1T-SnSe2 in P-3m1, +2% uniaxial strain along [1-100]
functional: rev-vdW-DF2
volume: 27.0 Å³ per atom
measured: unstrained SnSe2 (P-3m1): volume = 25.74 Å³/atom (diffraction)

scheelite-type zirconium silicate
functional: PET-OMAD-S+D3(BJ) (machine-learned potential)
volume: 9.6 Å³ per atom
measured: volume = 10.09 Å³/atom (diffraction)